DFT results

[PBEsol] L10 PtFe (P4/mmm) (remark: not the ground state): density of states within about 0.4 eV of the Fermi level = 1.072 states/eV per atom, largest spin moment on one atom = 2.819 μB [measured: ordered moment 2.8 μB (for Fe, by neutron diffraction, on a bulk sample)]
[PBE] AgPd6AuSn4 (C2/m), +2% biaxial strain in the (001) plane: density of states within about 0.4 eV of the Fermi level = 0.347 states/eV per atom
[PBE] TiTaNbCo9 (P4mm), -1% biaxial strain in the (001) plane: density of states within about 0.4 eV of the Fermi level = 1.175 states/eV per atom, energy relative to the unstrained cell = 2.910 meV/atom, mean in-plane stress, positive in tension = -3.771 GPa
[PBE] Zr₃Mo₃C₄Si₂ (#164): density of states within about 0.4 eV of the Fermi level = 0.490 states/eV per atom
[r²SCAN] cobalt nickel germanide (Co₄NiGe₁₀) (#139), using the Co₄NiSi₁₀ cell parameters: density of states within about 0.4 eV of the Fermi level = 0.284 states/eV per atom
[PBE] HfZr2TiSi8 (Cm), +4.5% shear strain between [001] and [010]: density of states within about 0.4 eV of the Fermi level = 0.272 states/eV per atom, energy relative to the unstrained cell = 11.15 meV/atom, shear stress = 4.910 GPa
[revTPSS] cementite-type Pd₃P, uniaxial strain ∥ [010]: +1.6%: density of states within about 0.4 eV of the Fermi level = 0.386 states/eV per atom
[PBEsol] Hf2WSiO8 (I-4m2) (remark: doubtful): density of states within about 0.4 eV of the Fermi level = 0.449 states/eV per atom
[PBE] TiTa3Co8 (P3m1), +1.5% uniaxial strain along [0001], other dimensions held: density of states within about 0.4 eV of the Fermi level = 1.387 states/eV per atom
[SCAN] PbGeCSi (#156), at 1.5 GPa: density of states within about 0.4 eV of the Fermi level = 0.190 states/eV per atom
[r²SCAN+D3(BJ)] Ca5Ge3H (I4/mcm), +6.75% shear strain between [100] and [001] (remark: doubtful): density of states within about 0.4 eV of the Fermi level = 0.409 states/eV per atom
[PBEsol] Ti-Nb compound TiNb (#166): density of states within about 0.4 eV of the Fermi level = 1.652 states/eV per atom, energy relative to the Cmmm order = 10.99 meV/atom
[PBEsol] ReSnS₂Te₂ (#44), (100)-plane biaxial strain: +1%: density of states within about 0.4 eV of the Fermi level = 0.394 states/eV per atom, energy relative to the unstrained cell = 0.751 meV/atom, mean in-plane stress, positive in tension = 0.480 GPa
[WC] lead scandium selenide (Pb₂Sc₂Se₅) (#156), P3m1 ordered phase, 29% dissimilar pairs: density of states within about 0.4 eV of the Fermi level = 0.341 states/eV per atom
[rev-vdW-DF2] SnSi₅C₄Ge₂ (#156), (10-10)-plane biaxial strain: +0.5%: density of states within about 0.4 eV of the Fermi level = 0.165 states/eV per atom
[TPSS] titanium cobalt germanide (TiCo₆Ge₆) (#191), +2% biaxial (11-20) strain at constant perpendicular cell length: density of states within about 0.4 eV of the Fermi level = 0.790 states/eV per atom